First-principles data

K2PdF3Cl (Amm2) / DFT (LDA) / electron effective mass m* 1.32 m₀
intermetallic MgZrRuRh (P-42m) / DFT (PBEsol) / electronic DOS in a window of about ±0.4 eV centered on the Fermi energy 0.520 states/eV per atom / modulus of rigidity (Hill average) 74.09 GPa / VRH-averaged elastic modulus E 193.0 GPa / second-order elastic constant C11 268.9 GPa / second-order elastic constant C12 117.5 GPa / second-order elastic constant C13 108.2 GPa
Cd6SnS3Se4 (Cm) / DFT (PBEsol) / electronic DOS in a window of about ±0.4 eV centered on the Fermi energy 0.084 states/eV per atom
intermetallic V3Ag2 (I4/mmm), keeping the Ti3Ag2 lattice / PET-OMat-S (machine-learned potential) / modulus of rigidity (Hill average) 24.88 GPa / VRH-averaged elastic modulus E 66.20 GPa / second-order elastic constant C11 112.3 GPa / second-order elastic constant C12 33.57 GPa / second-order elastic constant C13 57.14 GPa / second-order elastic constant C33 70.71 GPa
CsKNa2Mg4P4 (I4mm) / M06-SX / calculated bandgap energy 1.86 eV
W4Ir2PtAg (Pmm2) / DFT (PBEsol) / calculated bandgap energy 0.00 eV
tantalum niobium phosphide (TaNbP2) (P3m1) / AM05 / electronic DOS in a window of about ±0.2 eV centered on the Fermi energy 0.534 states/eV per atom
Sr3Ge2O7 (I4/mmm), [110] axis strained by +3%, remaining dimensions unchanged / rigid-ion Morse (force field) / energy relative to the unstrained structure 9.544 meV per atom / uniaxial stress (tension positive) 7.921 GPa
Hg2Pt2Ga (C2/c) / PET-OMat-S (machine-learned potential) / ΔHf -0.19 eV/atom
uranium lanthanum oxide (ULa2O6) (P-3m1) / LDA+U / volume per atom 13.9 Å3/atom
ErAlSi2 (P-3m1) / DFT (r2SCAN) / volume per atom 19.2 Å3/atom
manganese rhodium cobalt silicide (MnRhCoSi) (F-43m) / DFT (r2SCAN) (remark: without LO-TO splitting) / highest-frequency Γ mode without LO–TO splitting 286 cm⁻¹
silver chromium nickel oxide (Ag4CrNi3O8) (R-3m) / PBE+U / volume per atom 11.2 Å3/atom
γ-Cu3Sn, under 4 GPa pressure / MACE-MPA-0 (machine-learned potential) / volume per atom 14.0 Å3/atom [experiment: Cu3Sn (Cmcm) at ambient pressure: volume = 14.29 Å³/atom (293 K, diffraction)]
silver sodium indium telluride (AgNaIn2Te4) (I-42m) / OFR2 / volume per atom 34.9 Å3/atom
intermetallic W2MnPtNi2 (P4mm) / hybrid DFT (HSE06) / calculated bandgap energy 0.00 eV
3R-TaS2, -1% (0001) biaxial strain / rev-vdW-DF2 / electronic DOS in a window of about ±0.2 eV centered on the Fermi energy 0.760 states/eV per atom / mean carrier speed at the Fermi energy 2.669 10⁵ m/s / energy relative to the unstrained structure 3.339 meV per atom / average in-plane stress (tensile positive) -2.724 GPa
C6H12N2O4Sn (C2/c) / rVV10 / ΔHf -0.51 eV/atom
MnFeRhGe (F-43m), -2.4% biaxial strain in the (111) plane, other dimensions held / DFT (r2SCAN) / average in-plane stress (tensile positive) -13.31 GPa
intermetallic FePd2Ni5 (I4/mmm), under 1.5 GPa pressure / AM05 / magnetic moment per atom 0.82 μ_B/atom
CO2 (Pbcn) / PET-OMAD-S+D3(BJ) (machine-learned potential) / volume per atom 15.0 Å3/atom [experiment: CO2 (Pa-3): volume = 14.82 Å³/atom (150 K, diffraction)]
rock-salt TiC (Fm-3m), +1% uniaxial strain along [110] / GFN1-xTB (tight binding) / volume per atom 9.8 Å3/atom [experiment: unstrained TiC (Fm-3m): volume = 10.13 Å³/atom (diffraction)]
MgSbF5 (P-1), keeping the MgAuF5 lattice / DFT (PBEsol) / compression modulus 33 GPa
SnTi2Se6 (C2/m) / r2SCAN+D3(BJ) / ρ_calc 5.268 g/cc / mean nearest-neighbor separation 2.558 Å / a 16.35 Å / lattice parameter b 3.652 Å / lattice parameter c 7.524 Å / β (conventional cell) 105.0 deg